Computed values

the RbIrPoO6(11-20) surface (space group P312, no. 149) (5.5 Å film) was studied in PBEsol, where its ionization potential (IP) equals 5.6 eV. Within r²SCAN, molybdenum substituting for niobium (MoNb) (12-fold site) in Nb5Te4 (niobium telluride) (space group I4/m, no. 87) (1 in 15) (remark: doubtful: a reported test of magnetic order or of stability may not show what is said of it) is found to have a substitution energy E_sub of -0.3 eV. Within HISS, intermetallic Ni2Cu7 (space group P-62m, no. 189) is found to have an average DOS within approximately ±0.4 eV of the Fermi level of 0.275 states/eV per atom. A neutral vacancy on the copper sublattice (VCu) in intermetallic Pd4CuIn (space group C2/m, no. 12) (36-atom cell) was studied in r²SCAN, where its average nearest-neighbor outward relaxation at the defect site equals -0.010 Å and its maximum change in position of a host atom equals 0.136 Å. A neutral As-on-Ni antisite (4-fold site) in Y2IrNi3As4 (space group P-4m2) (30-atom cell) was studied in PBEsol, where its average DOS within approximately ±0.4 eV of the Fermi level equals 0.434 states/eV per atom. Within GAM, gallium substituting for zinc (GaZn) in intermetallic MgHfZn2 (space group Fm-3m, no. 225) (1 in 16) (remark: doubtful: it includes the strain energy of another functional's geometry) is found to have a substitution energy E_sub of -0.4 eV. Within r²SCAN, the (10-10) surface of KRhTe2 (potassium rhodium telluride) (space group P-3m1, no. 164) (10.6 Å film) is found to have an E_vac − E_CBM of 4.0 eV. Within PBEsol, lithium substituting for magnesium (LiMg) in intermetallic BaMgAl3 (space group I-4m2, no. 119) (1 in 9) is found to have an average DOS within approximately ±0.4 eV of the Fermi level of 0.399 states/eV per atom. Within DD-RSH-CAM, InAlO3 (indium aluminum oxide) (space group R3, no. 146) is found to have a calculated maximum gap around the Fermi energy of 5.664 eV and a calculated HOMO-LUMO energy gap ΔE_HL of 5.664 eV. the intermetallic Pt3Cu(10-10) surface (space group R-3m, no. 166) (3.9 Å film) was studied in r²SCAN, where its WF equals 5.5 eV. Within WC, the intermetallic SrIn5(100) surface (space group Cmmm, no. 65) (4.7 Å film) is found to have a WF of 3.3 eV. Niobium substituting for tantalum (NbTa) in barium metatantalate (space group C2/m, no. 12) (1 in 12) was studied in HSE06, where its unit-cell edge length a equals 9.986 Å, its lattice parameter b equals 3.903 Å, its cell parameter along the c axis equals 7.878 Å, its average distance from the impurity site to the 6 nearest atoms equals 2.020 Å and its relative variation of the volume per atom equals -0.013 %. Mercury substituting for silver (HgAg) (3-fold site) in Ca2RuAg3O6 (calcium ruthenium silver oxide) (space group C2/m, no. 12) (1 in 9) was studied in r²SCAN (remark: not the ground state), where its substitution energy E_sub equals -0.1 eV. The (110) surface of AuCu (space group Pm-3m) (6.5 Å film) was studied in HSE06 (remark: doubtful), where its average DOS within approximately ±0.2 eV of the Fermi level equals 0.245 states/eV per atom. Within LAK, Y3MoO6 (yttrium molybdenum oxide) (space group R-3, no. 148) is found to have a largest on-site spin moment of 2.491 μB. Within PBEsol, Fe9AlGa2 (space group P-3m1) is found to have a K_0 of 186 GPa. Within HSE06, zirconium substituting for yttrium (ZrY) in intermetallic YAu4Zn3 (space group R-3m, no. 166) (1 in 4) is found to have a substitution energy E_sub of 1.1 eV. Within r2SCAN+D3(BJ), a neutral vacancy on the sulfur sublattice (VS) in MoTaS2Se2 (space group P-6m2, no. 187) (24-atom cell) is found to have an average DOS within approximately ±0.4 eV of the Fermi level of 0.193 states/eV per atom. Within HSE06, a neutral vacancy on the scandium sublattice (VSc) in ScCoH3 (scandium cobalt hydride) (space group Cmcm, no. 63) (40-atom cell, from the pure elements) (remark: doubtful: it includes the strain energy of another functional's geometry) is found to have an energy of formation of 4.4 eV. Within r²SCAN, palladium substituting for aluminum (PdAl) (next to 8 Al and 4 Ti) in intermetallic TiAl2 (space group I41/amd, no. 141) (12.5% Pd) is found to have an average DOS within approximately ±0.4 eV of the Fermi level of 0.508 states/eV per atom. Antimony substituting for tellurium (SbTe) in Ba2Ag2SeTeF2 (space group P4mm, no. 99) (1 in 4) was studied in PBEsol (remark: doubtful), where its net spin magnetisation per cell equals 0.333 μB and its largest on-site spin moment equals 0.076 μB. The (110) surface of TiVO4 (space group C2221) (4.6 Å film) was studied in HSE06 (remark: doubtful: it includes the strain energy of another functional's geometry), where its E_surf equals 0.5 J/m2. P substituting for S in AgSbS (space group Pnma) (1 in 8) was studied in PBEsol, where its substitution energy E_sub equals 0.9 eV. Within PBEsol, Sr2MnGe2O7 (space group P-421m) is found to have a largest on-site spin moment of 4.042 μB. As measured, it has an ordered moment of 3.99 μB (for Mn, 2.5 K, neutron powder diffraction). Within PET-OMat-S (machine-learned potential), YAgS2 (space group P3m1) (remark: without LO-TO splitting) is found to have an ω_max(Γ) of 306 cm⁻¹. Within r²SCAN, a 2D form of NbW2Mo2S10 (niobium tungsten molybdenum sulfide) is found to have a WF of 6.0 eV. Silicon substituting for oxygen (SiO) (5-fold site) in cadmium stannate (space group Pbam, no. 55) (1 in 16) was studied in r2SCANh (remark: doubtful: the moment doesn't fit the electron count, so bands are partly filled on this k-mesh), where its calculated HOMO-LUMO energy gap ΔE_HL equals 0.000 eV, its net spin magnetisation per cell equals 1 μB and its largest on-site spin moment equals 0.204 μB. Niobium substituting for zirconium (NbZr) in intermetallic MgZrAuAg (space group F-43m, no. 216) (1 in 8) was studied in rMS-RPBEl, where its average DOS within approximately ±0.4 eV of the Fermi level equals 0.442 states/eV per atom. Within HSE06, intermetallic Fe6MnCo2 (space group R-3, no. 148) is found to have an average DOS within approximately ±0.4 eV of the Fermi level of 0.393 states/eV per atom, a spin polarization P close to the Fermi level of -40.42 % and a largest on-site spin moment of 3.870 μB. Iron substituting for cobalt (FeCo) in intermetallic Nb2Cr3Co (space group R-3m, no. 166) (1 in 4) was studied in r2SCAN+rVV10 (remark: doubtful: the cells may be in different spin or electronic states, so their differences needn't come from the stated change), where its average DOS within approximately ±0.4 eV of the Fermi level equals 0.839 states/eV per atom and its net spin magnetisation per cell equals 13.44 μB. Within PBEsol, intermetallic ScZr2Ni2 (space group P4/mbm, no. 127) is found to have a frequency of the lowest Γ-point optical mode (negative values denote imaginary frequencies) of 65.72 cm⁻¹. Within PBEsol, the (11-20) surface of SrPdP (space group P-6m2) (10.2 Å film) is found to have an average DOS within approximately ±0.2 eV of the Fermi level of 0.564 states/eV per atom.